Bi2 Ga1 Ge2 In1 Se8, nanosheet / PBE / formation energy: -0.35 eV atom⁻¹
zinc blende SiGe / HSEsol / calculated energy band gap: 1.04 eV [experiment: Si0.5Ge0.5 (alloy, amorphous): optical gap 1.45 eV (film, hydrogenated a-Si,Ge:H, about 50 at.% Ge, glow discharge, Tauc plot)]
(100) As1 O1 Y1 Zn1 surface (#129), slab thickness = 4.0 Å / LDA / VBM depth below vacuum: 4.46 eV
C4 Si1 Sn3 (#215) / PBEsol (remark: doubtful: it includes the strain energy of another functional's geometry) / formation energy: 0.57 eV atom⁻¹
(001) rock salt cesium chloride surface (#225), slab thickness = 10.3 Å / PBEsol / electron affinity (EA): 1.10 eV
Nb1 S1 Se1 (#186), nanosheet, 4 ML / PBE+D3(BJ) / cleavage energy E_cl: 0.63 J m-2
Ge2 S4 Se1 Sn2 Te3, nanosheet / PBE / formation energy: -0.15 eV atom⁻¹
Bi1 Sb1 Se1 Te2 (#12), nanosheet, 3 ML / HSE06@PBE / VBM depth below vacuum: 4.91 eV
monoclinic InGaO3 (C2/m), (001) surface, 11.8 Å film / TPSS / VBM depth below vacuum: 6.53 eV
beta-cobalt / r²SCAN / electronic density of states near the Fermi level (within about 0.2 eV): 0.689 states/eV per atom / Fermi-surface average of v_F: 5.262 10⁵ m/s / spin polarization near the Fermi level: -64.24 % / largest on-site spin moment: 1.917 μ_B [experiment: Co (cubic close-packed (fcc), nanocrystalline, Fm-3m): ordered moment 1.8 μB (film, 21.6 nm, for Co, 300 K, SQUID magnetometry)]
(100) Cd5 S2 Se2 Te1 surface (#119), slab thickness = 8.6 Å / HSEsol / electron affinity (EA): 4.08 eV
Co1 Ni3 O4 (#65), gallium substitutional on cobalt (Ga_Co), 1 in every 4 substituted / PBE / spin polarization near the Fermi level: -59.15 % / largest on-site spin moment: 2.501 μ_B
O6 S1 Te1 (#148), neutral vacant sulfur site (Va_S), 32-atom supercell, referenced to the pure elements / MACE-MPA-0 (machine-learned potential) / defect formation enthalpy ΔH_f: 9.11 eV
WMo2Si6 (C222), (001) surface, 13.2 Å film / PBE (remark: doubtful: it includes the strain energy of another functional's geometry) / specific surface energy: 1.94 J m-2
WMoCuAl5 (P4/mmm), neutral Cu-on-Al antisite (next to 8 Al and 4 W), 32-atom cell / r²SCAN (remark: doubtful) / electronic density of states near the Fermi level (within about 0.4 eV): 0.242 states/eV per atom
TiWO5 (Pmn21) / PBE / a: 3.802 angstrom / unit cell dimension b: 3.940 angstrom / lattice parameter c: 12.65 angstrom / density ρ: 5.462 g/cm3 / ⟨d_NN⟩: 1.807 angstrom / minimum interatomic distance: 1.687 angstrom
(001) technetium surface (#225), slab thickness = 15.5 Å / PBE / specific surface energy: 2.95 J m-2
CdSnO3 (C2/m) / PBEsol / minimum interatomic distance: 1.996 angstrom
C4 Nb1 Si3 (#156) / vdW-DF-C09 / electronic density of states near the Fermi level (within about 0.4 eV): 0.309 states/eV per atom
Cu1 S2 Zn1 (#156), gold substitutional on copper (Au_Cu), +2% biaxial strain in the (0001) plane, 1/9 doping / PBEsol / electronic density of states near the Fermi level (within about 0.4 eV): 0.493 states/eV per atom
hafnium oxide (#137) / r²SCAN / calculated smallest valence-to-conduction band gap at the same k-point: 5.290 eV [experiment: HfO2 (monoclinic, P21/c): smallest direct gap 5.61 eV (powder, 300 K, diffuse reflectance)]
Ba1 P1 Pd2 Sb1 (#99) / PET-OMat-S (machine-learned potential) (remark: doubtful: it relaxed to a cell whose proportions differ from the given one's by over 8%) / V/N: 23.9 Å^3/atom
(10-10) Al1 Ga2 N3 surface (#164), slab thickness = 5.2 Å / WC / calculated energy band gap: 0.00 eV [experiment: Al1 Ga2 N3 (alloy, P63mc): band gap 4.09 eV (film, photoluminescence peak)]
zirconium silicate (#216) / MACE-MPA-0+D3(BJ) (machine-learned potential) / V/N: 24.0 Å^3/atom [experiment: ZrSiO4 (I41/amd): volume 10.90 Å³/atom (diffraction)]
Mg3 P4 Sb2 (#215) / WC / V/N: 25.7 Å^3/atom
Hf1 O8 Zr3 (#115), tantalum substitutional on zirconium (Ta_Zr) (site 2 of 2), doped with 8.33% tantalum / PBE (remark: doubtful: the moment doesn't fit the electron count, so bands are partly filled on this k-mesh) / net spin magnetisation per cell: 0.776 μ_B / largest on-site spin moment: 0.524 μ_B
Co1 Mg1 O6 Ti2 (#146) / rigid-ion Morse (force field) / polycrystalline shear wave velocity: 4.182 km/s / elastic-constant Debye temperature T_D: 633.2 K
4H-SiC (P63mc) / r²SCAN / V/N: 10.3 Å^3/atom [experiment: SiC (R3m): volume 10.35 Å³/atom (diffraction)]
(11-20) Cu1 Ni3 Sn2 surface (#187), slab thickness = 6.5 Å / PBE / electronic density of states near the Fermi level (within about 0.2 eV): 0.720 states/eV per atom
Ti (Fm-3m), (110) surface, 17.2 Å film / PBEsol / specific surface energy: 2.09 J m-2 [experiment: Ti (P63/mmc): mean surface energy 1.7 J/m²]
(110) Co1 Fe2 Ni1 surface (#47), slab thickness = 8.1 Å / MACE-MPA-0 (machine-learned potential) / specific surface energy: 2.10 J m-2
(001) baddeleyite-type titanium dioxide surface, slab thickness = 5.0 Å / PBE / electron affinity (EA): 4.61 eV [experiment: TiO2 (phase not stated): electron affinity 4.1 eV (from conduction band minimum versus vacuum)]